Computed values

Formula & Symmetry & System & Method & Remark & Result & lab value \\
\hline
hafnium palladium nitride (Hf2PdN) & R-3m, #166 & - & r²SCAN & - & calculated VBM–CBM gap 0.00 eV & - \\
W-Pt-Ag compound W6PtAg & Pm-3, #200 & - & optB88-vdW & - & cell volume per atom 16.0 Å³/atom & - \\
rubidium yttrium chloride (Rb3YCl6) & R-3, #148 & - & r2SCAN+D3(BJ)-ATM & - & lowest zone-center optical phonon frequency (negative if imaginary) 46.82 cm⁻¹; mean high-frequency relative permittivity 2.385; mean long-wavelength refractive index 1.544; signed birefringence (n_ε − n_ω) 0.004 & - \\
NbTi3Si2Ge2 & Pm & - & r2SCAN+D3(BJ) & - & cell volume per atom 15.2 Å³/atom & - \\
CdHg3S3Te & R3m, #160 & - & PET-MAD-S 1.6 (machine-learned potential) & - & modulus of rigidity (Hill average) 12.82 GPa; isotropic Young's modulus in the Voigt–Reuss–Hill (VRH) scheme 35.39 GPa; elastic tensor component C11 68.96 GPa; elastic tensor component C12 37.29 GPa; elastic tensor component C13 39.27 GPa; elastic tensor component C33 75.89 GPa & - \\
zirconium telluride (Zr3Te) & Pm-3m, #221 & - & HSE & doubtful & average v_F 3.908 10⁵ m/s & - \\
SnPbGe4 & Imm2 & +6.75% shear strain between [010] and [100] & GGA-PBEsol & - & lowest zone-center optical phonon frequency (negative if imaginary) 29.49 cm⁻¹ & - \\
RbH2SeI & Pmma, #51 & - & r²SCAN & - & cell volume per atom 33.8 Å³/atom & - \\
lanthanum aluminum oxide (LaAlO3) & R-3, #148 & - & B3PW91 & - & calculated VBM–CBM gap 6.05 eV & LaAlO3 (amorphous): band gap 5.6 eV \\
Ti-Co-Ir-Al compound Ti3CoIr2Al6 & Cmmm, #65 & under 20 GPa & GGA-PBEsol & - & density of electronic states g(E) within roughly 0.4 eV on either side of the Fermi level 0.583 states/eV per atom & - \\
Sr3ZnMg3Si2 & P-62m & - & HISS & - & calculated VBM–CBM gap 0.00 eV & - \\
NbNi & P4/mmm & on the lattice of VNi & HSE & - & net magnetic moment μ 0.21 Bohr magnetons per atom & - \\
Zr-Cu-Hg compound Zr2CuHg & P4/mmm, #123 & - & PET-OMat-S (machine-learned potential) & - & ΔH_f -0.13 eV atom⁻¹ & - \\
L10 AuCu & - & - & HISS+SOC & - & cell volume per atom 14.7 Å³/atom & volume 14.39 Å³/atom (diffraction) \\
nickel zinc carbide (Ni6Zn2C) & Fm-3m, #225 & - & DFT-LDA & - & cell volume per atom 10.1 Å³/atom & - \\
cadmium magnesium oxide (CdMg3O4) & R-3m, #166 & - & DD-RSH-CAM & - & calculated smallest direct gap 5.623 eV & - \\
potassium thallium fluoride (K4TlF5) & I4, #79 & same cell size and shape as Rb4TlF5 & GGA-PBEsol & without LO-TO splitting & maximum zone-center phonon frequency (no LO-TO splitting) 191 cm⁻¹ & - \\
Ba-Ca-Ag-Sn compound Ba3CaAg4Sn4 & C2, #5 & - & MACE-MPA-0 (machine-learned potential) & - & incompressibility 33 GPa & - \\
Pt4S3Se5 & P3m1, #156 & - & rev-vdW-DF2 & - & calculated VBM–CBM gap 0.00 eV & - \\
calcium cadmium oxide (Ca3CdO4) & Pmmm, #47 & - & GGA-PBEsol & - & θ_D^el 543.3 K & - \\
Fr2Li3I2Br3 & C2/m, #12 & - & DD-PBE0 & - & calculated smallest direct gap 6.286 eV & - \\
Ti2MoC2Si & P3m1, #156 & - & r²SCAN & - & ΔH_f -0.66 eV atom⁻¹ & - \\
Ti-Cd-Cu compound Ti6Cd2Cu & Fmmm, #69 & - & r2SCAN+SOC & - & cell volume per atom 17.1 Å³/atom & - \\
GaAl2BP4 & Amm2, #38 & - & GFN1-xTB (tight binding) & - & cell volume per atom 19.3 Å³/atom & - \\
Ti-Pd-Zn compound TiPd2Zn & I4/mmm, #139 & - & GGA-PBEsol & - & density of electronic states g(E) within roughly 0.4 eV on either side of the Fermi level 0.712 states/eV per atom; modulus of rigidity (Hill average) 64.12 GPa; isotropic Young's modulus in the Voigt–Reuss–Hill (VRH) scheme 171.9 GPa; frequency of the highest optical mode at Γ in the computed cell 273.6 cm⁻¹; VRH Poisson's ratio 0.340 & - \\
V-Pd compound VPd3 & Pm-3m, #221 & - & optB88-vdW & - & net magnetic moment μ 0.32 Bohr magnetons per atom & - \\
BaPtH2 & R-3m & - & PET-MAD-S 1.6 (machine-learned potential) & - & lowest zone-center optical phonon frequency (negative if imaginary) 62.11 cm⁻¹ & - \\
barium palladium hydride (Ba2PdH4) & I4/mmm, #139 & - & GGA-PBEsol & - & elastic tensor component C33 52.03 GPa; elastic tensor component C44 5.39 GPa; VRH Poisson's ratio 0.341; polycrystalline longitudinal sound velocity 3.043 km s⁻¹; transverse acoustic velocity v_T in polycrystalline form 1.495 km s⁻¹; θ_D^el 195.1 K & - \\
PtCu2Al2 & P3m1 & - & MS2 & - & calculated VBM–CBM gap 0.00 eV & - \\
Hf-Ta-In compound HfTa3In8 & I4/mmm, #139 & - & HSE03 & doubtful & HfIn2–TaIn2 mixing energy (P4/mmm endmembers as reference) -2.427 meV atom⁻¹ & - \\
rubidium iridium selenide (RbIrSe2) & R3m, #160 & - & r²SCAN & - & cell volume per atom 24.3 Å³/atom & - \\
SnZn3Se3Te & P3m1 & - & r²SCAN & - & ΔH_f -0.58 eV atom⁻¹ & - \\